Calculated properties

## ordered SrSe$_{0.25}$Te$_{0.5}$S$_{0.25}$ (Cmmm, no. 65)
PBEsol results
polycrystalline P-wave velocity: 4.041 km s⁻¹
polycrystalline shear wave velocity: 2.363 km s⁻¹
θ$_D$^el: 244.6 K

## ZnRhMg (Pm, no. 6)
PBEsol results
polycrystalline P-wave velocity: 4.756 km s⁻¹
polycrystalline shear wave velocity: 2.266 km s⁻¹
θ$_D$^el: 309.8 K

## BaSr2CaPd (P4/mmm)
PBEsol results
polycrystalline P-wave velocity: 3.167 km s⁻¹
polycrystalline shear wave velocity: 1.753 km s⁻¹
θ$_D$^el: 167.8 K

## MnNiRhTa (I-4m2, no. 119)
PBEsol results
remark: not the ground state
polycrystalline P-wave velocity: 5.096 km s⁻¹
polycrystalline shear wave velocity: 2.625 km s⁻¹
θ$_D$^el: 370.0 K

## SnSr$_6$GeNF (F-43m, no. 216)
SevenNet-0+D3(BJ) (machine-learned potential) results
polycrystalline P-wave velocity: 3.523 km s⁻¹
polycrystalline shear wave velocity: 1.954 km s⁻¹
θ$_D$^el: 215.1 K

## Zr2MoAu (Fm-3m)
MACE-MPA-0 (machine-learned potential) results
polycrystalline P-wave velocity: 4.770 km s⁻¹
polycrystalline shear wave velocity: 2.246 km s⁻¹
θ$_D$^el: 282.5 K

## NbMn4Cd (F-43m)
MACE-MPA-0 (machine-learned potential) results
polycrystalline P-wave velocity: 5.231 km s⁻¹
polycrystalline shear wave velocity: 2.658 km s⁻¹
θ$_D$^el: 372.3 K

## TlPdTiLi (F-43m, no. 216)
PET-OMAD-S (machine-learned potential) results
polycrystalline P-wave velocity: 4.063 km s⁻¹
polycrystalline shear wave velocity: 1.927 km s⁻¹
θ$_D$^el: 256.4 K

## PbSnLi$_2$Br$_6$ (Pm, no. 6)
PBEsol results
polycrystalline P-wave velocity: 1.863 km s⁻¹
polycrystalline shear wave velocity: 0.945 km s⁻¹
θ$_D$^el: 99.96 K

## CoGaGe (F-43m)
PET-OMat-S (machine-learned potential) results
polycrystalline P-wave velocity: 4.694 km s⁻¹
polycrystalline shear wave velocity: 2.249 km s⁻¹
θ$_D$^el: 304.7 K

## Au$_2$Pt$_3$PdHf$_2$ (C222, no. 21)
PBEsol results
polycrystalline P-wave velocity: 4.349 km s⁻¹
polycrystalline shear wave velocity: 2.265 km s⁻¹
θ$_D$^el: 297.5 K

## C15 NbCr2 (Fd-3m)
PET-OMAD-S (machine-learned potential) results
polycrystalline P-wave velocity: 5.048 km s⁻¹
polycrystalline shear wave velocity: 1.592 km s⁻¹
θ$_D$^el: 226.6 K
observed: Debye temperature = 454 K

## IrRbCs$_2$O$_6$ (Fm-3m, no. 225)
MACE-MPA-0+D3(BJ) (machine-learned potential) results
polycrystalline P-wave velocity: 2.834 km s⁻¹
polycrystalline shear wave velocity: 1.299 km s⁻¹
θ$_D$^el: 161.1 K

## BaSrAu2Si4P6 (Pm)
PBEsol results
polycrystalline P-wave velocity: 3.813 km s⁻¹
polycrystalline shear wave velocity: 2.088 km s⁻¹
θ$_D$^el: 247.6 K

## Cd$_3$ZnMg$_2$Se$_3$Te$_3$ (Cm, no. 8)
PBEsol results
polycrystalline P-wave velocity: 3.586 km s⁻¹
polycrystalline shear wave velocity: 1.745 km s⁻¹
θ$_D$^el: 189.0 K

## Ga$_2$InZnBa (Imm2, no. 44)
PBEsol results
polycrystalline P-wave velocity: 3.744 km s⁻¹
polycrystalline shear wave velocity: 2.163 km s⁻¹
θ$_D$^el: 251.3 K

## ordered YTa$_{0.5}$Nb$_{0.5}$O$_4$ (P2, no. 3)
PBEsol results
polycrystalline P-wave velocity: 6.204 km s⁻¹
polycrystalline shear wave velocity: 3.295 km s⁻¹
θ$_D$^el: 478.1 K

## ScTaMo4 (F-43m)
PET-MAD-S 1.6 (machine-learned potential) results
polycrystalline P-wave velocity: 5.037 km s⁻¹
polycrystalline shear wave velocity: 2.621 km s⁻¹
θ$_D$^el: 337.6 K

## L21 InCu$_2$Zr
PET-OMAD-S (machine-learned potential) results
polycrystalline P-wave velocity: 4.580 km s⁻¹
polycrystalline shear wave velocity: 2.320 km s⁻¹
θ$_D$^el: 307.5 K

## RhMnTiGe (F-43m, no. 216)
PET-OMat-S (machine-learned potential) results
polycrystalline P-wave velocity: 6.164 km s⁻¹
polycrystalline shear wave velocity: 3.450 km s⁻¹
θ$_D$^el: 481.5 K

## Al$_2$W$_2$S$_5$O$_3$ (P1, no. 1)
PBEsol results
polycrystalline P-wave velocity: 5.726 km s⁻¹
polycrystalline shear wave velocity: 3.051 km s⁻¹
θ$_D$^el: 407.2 K

## Pd$_2$Mn (C2/m, no. 12)
PBEsol results
remark: not the ground state
polycrystalline P-wave velocity: 4.948 km s⁻¹
polycrystalline shear wave velocity: 2.485 km s⁻¹
θ$_D$^el: 341.0 K

## Sc$_6$Mg$_2$N (Fm-3m, no. 225)
MACE-MPA-0 (machine-learned potential) results
polycrystalline P-wave velocity: 5.879 km s⁻¹
polycrystalline shear wave velocity: 3.018 km s⁻¹
θ$_D$^el: 362.0 K

## Y$_2$In$_3$SbTe$_6$ (Cm, no. 8)
r2SCAN results
polycrystalline P-wave velocity: 2.596 km s⁻¹
polycrystalline shear wave velocity: 1.515 km s⁻¹
θ$_D$^el: 152.9 K

## half-Heusler PtScSb
r2SCAN results
polycrystalline P-wave velocity: 4.678 km s⁻¹
polycrystalline shear wave velocity: 2.540 km s⁻¹
θ$_D$^el: 303.9 K

## In$_2$Zn$_2$Sc$_3$Lu (I4mm, no. 107)
HSE06 results
polycrystalline P-wave velocity: 4.425 km s⁻¹
polycrystalline shear wave velocity: 2.531 km s⁻¹
θ$_D$^el: 302.5 K

## InGa2AlSbP3 (Pm)
PET-OMAD-S (machine-learned potential) results
polycrystalline P-wave velocity: 5.008 km s⁻¹
polycrystalline shear wave velocity: 2.732 km s⁻¹
θ$_D$^el: 317.5 K

## half-Heusler RhScTe
PET-OMAD-S (machine-learned potential) results
polycrystalline P-wave velocity: 4.566 km s⁻¹
polycrystalline shear wave velocity: 2.284 km s⁻¹
θ$_D$^el: 280.1 K

## Sn$_2$Pd (Fm-3m, no. 225)
PET-OMAD-S (machine-learned potential) results
polycrystalline P-wave velocity: 3.531 km s⁻¹
polycrystalline shear wave velocity: 1.294 km s⁻¹
θ$_D$^el: 155.4 K
observed: Sn2Pd (tetragonal, I41/acd): Debye temperature = 172.2 K (calorimetric, low-temperature heat capacity)

## ZrAgGa (F-43m)
PBEsol results
polycrystalline P-wave velocity: 4.741 km s⁻¹
polycrystalline shear wave velocity: 2.352 km s⁻¹
θ$_D$^el: 289.9 K

## Ca6Mg2N (Fm-3m)
PET-OMAD-S (machine-learned potential) results
polycrystalline P-wave velocity: 4.791 km s⁻¹
polycrystalline shear wave velocity: 2.688 km s⁻¹
θ$_D$^el: 287.9 K

## InAgGeTe$_3$S (P1, no. 1)
r2SCAN results
polycrystalline P-wave velocity: 2.880 km s⁻¹
polycrystalline shear wave velocity: 1.569 km s⁻¹
θ$_D$^el: 164.0 K